Simulation summary

(11-20)-oriented ZnBeTeSe surface (R3m)
functional: r2SCAN+rVV10
specific surface energy: 0.6 J m⁻²

Al3SbI6 (Cm)
functional: r2SCAN+rVV10
density: 4.21 g cm⁻³
decomposition energy ΔEd (compound minus competing phases): 38 meV atom⁻¹
crystal binding energy relative to isolated atoms: 2.87 eV/atom

Ge2Se3 (Cmc21)
functional: r2SCAN+rVV10
magnetic moment: 0.0 μB per atom

(0 0 1)-oriented BaLa2GeSe2 surface (Pmma)
functional: r2SCAN+rVV10
WF: 2.2 eV

Ni26Pt4Au2GaGe30B (Pm)
functional: r²SCAN
density: 9.28 g cm⁻³
crystal binding energy relative to isolated atoms: 4.56 eV/atom
Fermi-level density of states: 0.275 per eV per atom

monoclinic Dy2O3 (C2/m)
functional: r²SCAN
r2SCAN high-frequency relative permittivity: 4.09
lab value: Dy2O3 (Ia-3): electronic permittivity = 3.42 (optical region, evaporated thin film)

ZnMnO2 (I4_1/amd), ion: H, by: interstitial, directions: 3
functional: HSE06 (on a learned potential's structures, which DFT didn't relax again where its forces were small, with any size correction from that potential's own relaxations, and in HSE06's lattice)
HSE06-calculated migration energy Em for 3D diffusion of H_i: 0.50 eV

Bi3Sb2Br2F13 (Cc)
functional: r2SCAN+D4
density: 6.43 g cm⁻³
decomposition energy ΔEd (compound minus competing phases): 21 meV atom⁻¹

HgZn3Te4 (P-43m)
functional: r²SCAN
magnetic moment: 0.0 μB per atom

Li3BN2 (P42/mnm)
functional: DD-RSH-CAM
calculated lowest direct band-to-band transition energy minus band gap in DD-RSH-CAM: 0.55 eV

ordered GeTe0.5Se0.5 (P6_3mc)
functional: r2SCAN+rVV10
modulus of elasticity in shear: 22 GPa
elastic modulus (E): 53 GPa

BaZn(CN2)2 (I-42d)
functional: r²SCAN
bulk modulus: 57 GPa

La15Pt44B16 (I4mm)
functional: r²SCAN
calculated band-gap energy: 0.0 eV

(1 3 1)-oriented Sc4Hf2N5 surface (C2/m)
functional: r²SCAN
WF: 2.5 eV

ZrTa2S7 (P2_1/m)
functional: r2SCAN+rVV10
density: 5.46 g cm⁻³
decomposition energy ΔEd (compound minus competing phases): 35 meV atom⁻¹
crystal binding energy relative to isolated atoms: 5.69 eV/atom
Fermi-level density of states: 0.10 per eV per atom

In2TeS4 (I4/m)
functional: r2SCAN+rVV10
magnetic moment: 0.0 μB per atom

Cd2O(O2) (P2_1/c)
functional: r²SCAN
formation energy from the elements: -0.7 eV/atom

(3-1-21)-oriented TiVMoN3 surface (R3)
functional: r²SCAN
specific surface energy: 3.2 J m⁻²

CaYCrNbO6 (Pc)
functional: r²SCAN
density: 5.31 g cm⁻³
decomposition energy ΔEd (compound minus competing phases): 76 meV atom⁻¹
crystal binding energy relative to isolated atoms: 6.41 eV/atom

BaYS2 (R-3m)
functional: GGA-PBEsol
density: 4.85 g cm⁻³
decomposition energy ΔEd (compound minus competing phases): 5 meV atom⁻¹
Fermi-level density of states: 0.36 per eV per atom

(1 0 2)-oriented Zr3Ti2Si3 surface (Fmm2)
functional: r²SCAN
specific surface energy: 1.9 J m⁻²

Cs2S3O10 (P-1)
functional: r2SCAN+rVV10
bulk modulus: 18 GPa

Cs3BP2 (C2/c)
functional: HSEsol
calculated direct gap Eg^dir: 2.50 eV
calculated band gap with SOC: 2.46 eV
density: 3.67 g cm⁻³
lab value: Cs3BP2 (phase not stated): density = 3.548 g/cm³ (single crystal, calculated from X-ray cell)

Ti22N29 (C2/m)
functional: r²SCAN
density: 4.61 g cm⁻³
decomposition energy ΔEd (compound minus competing phases): 73 meV atom⁻¹
crystal binding energy relative to isolated atoms: 6.39 eV/atom
Fermi-level density of states: 0.06 per eV per atom

LuCuS2 (Pnma)
functional: HSE
volume: 20 Å^3/atom
lab value: volume = 20.06 Å³/atom (diffraction)

(1 1 0)-oriented Cr3Si4 surface (I4/mmm), ISPIN = 1
functional: r²SCAN
specific surface energy: 1.9 J m⁻²

(2 1 0)-oriented CsCl-type RuAl surface
functional: GGA-PBEsol
WF: 4.5 eV

SrCaBN2Cl (Pnma)
functional: r2SCAN+U ΔSCF, scaled to measurement
energy of the first 4f→5d absorption band of Ce³⁺: 2.77 eV
emission energy Eem of the 5d → 4f transition of Ce³⁺: 2.22 eV

(0001)-oriented Ti3C surface (P-6m2)
functional: GGA-PBEsol
specific surface energy: 2.0 J m⁻²

covellite CuS (P6_3/mmc)
functional: r²SCAN
volume: 17 Å^3/atom
lab value: volume = 17.04 Å³/atom (diffraction)

Tm2Hf2O7 (P1)
functional: HSE06, of the electrons alone, at long wavelengths
refractive index anisotropy (Δn): 0.038
refractive index: 1.987

LiBaLaTeO6 (R3)
functional: r²SCAN
magnetic moment: 0.0 μB per atom